Simulation summary

K<sub>2</sub>Ga<sub>4</sub>O<sub>7</sub> [P-31m, no. 162]; PBE0 (remark: without LO-TO splitting); highest Γ-point phonon frequency: 811 cm-1
LiYSiO<sub>4</sub> [P2<sub>1</sub>/c, no. 14]; HSE06 hybrid DFT (remark: without LO-TO splitting); highest Γ-point phonon frequency: 1009 cm-1
1:2 ordered perovskite barium magnesium tantalate; r²SCANh (remark: without LO-TO splitting); highest Γ-point phonon frequency: 826 cm-1
Li<sub>4</sub>FeSbO<sub>6</sub> [C2, no. 5]; r²SCAN+U (remark: without LO-TO splitting); highest Γ-point phonon frequency: 649 cm-1
perovskite calcium metaplumbate; PBE0 (remark: without LO-TO splitting); highest Γ-point phonon frequency: 635 cm-1
Sr<sub>2</sub>Ti<sub>3</sub>O<sub>8</sub> [Cmmm, no. 65]; r²SCANh (remark: without LO-TO splitting); highest Γ-point phonon frequency: 784 cm-1
wurtzstannite copper cadmium germanium sulfide; r²SCANh (remark: without LO-TO splitting); highest Γ-point phonon frequency: 401 cm-1; vs measured: highest zone-centre phonon 388 cm⁻¹ (powder, 295 K, micro-Raman)
lead-tin yellow type I (Pb<sub>2</sub>SnO<sub>4</sub>) [P4<sub>2</sub>/mbc, no. 135]; r²SCAN+rVV10 (remark: without LO-TO splitting); highest Γ-point phonon frequency: 620 cm-1
Ba<sub>5</sub>Nb<sub>3</sub>O<sub>13</sub> [P6<sub>3</sub>/m, no. 176]; DFT (PBEsol) (remark: without LO-TO splitting); highest Γ-point phonon frequency: 827 cm-1
Zn<sub>2</sub>TiON<sub>2</sub> [P6<sub>3</sub>mc, no. 186]; r2SCAN meta-GGA (remark: without LO-TO splitting); highest Γ-point phonon frequency: 777 cm-1
kesterite-type CZGS; HSE06 hybrid DFT (remark: without LO-TO splitting); highest Γ-point phonon frequency: 383 cm-1
InAlTe3 [Cc]; HSEsol (remark: without LO-TO splitting); highest Γ-point phonon frequency: 356 cm-1
MgGaF<sub>5</sub> [P1, no. 1]; r²SCAN0 (remark: without LO-TO splitting); highest Γ-point phonon frequency: 684 cm-1
orthorhombic lanthanum lutetium oxide; HSEsol (remark: without LO-TO splitting); highest Γ-point phonon frequency: 647 cm-1
calcium pyroantimonate [Imma, no. 74]; r2SCAN meta-GGA (remark: without LO-TO splitting); highest Γ-point phonon frequency: 841 cm-1
SrZn2O3 [Immm]; PBE0 (remark: without LO-TO splitting); highest Γ-point phonon frequency: 591 cm-1
ZnPt<sub>3</sub>O<sub>6</sub> [Cmmm, no. 65]; HSE06 hybrid DFT (remark: without LO-TO splitting); highest Γ-point phonon frequency: 777 cm-1
tetragonal barium peroxide; r²SCANh (remark: without LO-TO splitting); highest Γ-point phonon frequency: 936 cm-1; vs measured: highest zone-centre phonon 843 cm⁻¹ (powder, Raman)
AgZn2GaSe4 [I-4]; r²SCANh (remark: without LO-TO splitting); highest Γ-point phonon frequency: 243 cm-1
ordered Ga<sub>0.5</sub>Al<sub>0.5</sub>Sb [I-42d, no. 122]; HSEsol (remark: without LO-TO splitting); highest Γ-point phonon frequency: 327 cm-1
CdZn2Te3 [Imm2]; HSEsol (remark: without LO-TO splitting); highest Γ-point phonon frequency: 184 cm-1
tetragonal CsN3 [I4/mcm]; r²SCANh (remark: without LO-TO splitting); highest Γ-point phonon frequency: 2117 cm-1; vs measured: highest zone-centre phonon 2022 cm⁻¹ (azide antisymmetric stretch (nu3), infrared active)
MgBeSn<sub>2</sub>P<sub>4</sub> [I-4, no. 82]; r²SCANh (remark: without LO-TO splitting); highest Γ-point phonon frequency: 525 cm-1
TiSb<sub>12</sub>O<sub>20</sub> [I23, no. 197]; r²SCANh (remark: without LO-TO splitting); highest Γ-point phonon frequency: 733 cm-1
Ni2Mn3O8 [C2/m]; r²SCAN+U (remark: without LO-TO splitting); highest Γ-point phonon frequency: 717 cm-1
Na<sub>4</sub>MgIn(PO<sub>4</sub>)<sub>3</sub> [R3c, no. 161]; HSE06 hybrid DFT (remark: without LO-TO splitting); highest Γ-point phonon frequency: 1199 cm-1
CsYHgSe3 [Cmcm]; HSEsol (remark: without LO-TO splitting); highest Γ-point phonon frequency: 211 cm-1
In<sub>4</sub>SnSe<sub>4</sub> [Pa-3, no. 205]; r²SCAN0 (remark: without LO-TO splitting); highest Γ-point phonon frequency: 226 cm-1
CaLaFeSbO<sub>6</sub> [P1, no. 1]; r²SCAN+U (remark: without LO-TO splitting); highest Γ-point phonon frequency: 679 cm-1
MgVO3 [P-1]; r²SCAN+U (remark: without LO-TO splitting); highest Γ-point phonon frequency: 730 cm-1
sulvanite-type copper tantalum selenide; r²SCAN+rVV10 (remark: without LO-TO splitting); highest Γ-point phonon frequency: 281 cm-1
mercury(II) tellurite [P-1, no. 2]; r²SCANh (remark: without LO-TO splitting); highest Γ-point phonon frequency: 749 cm-1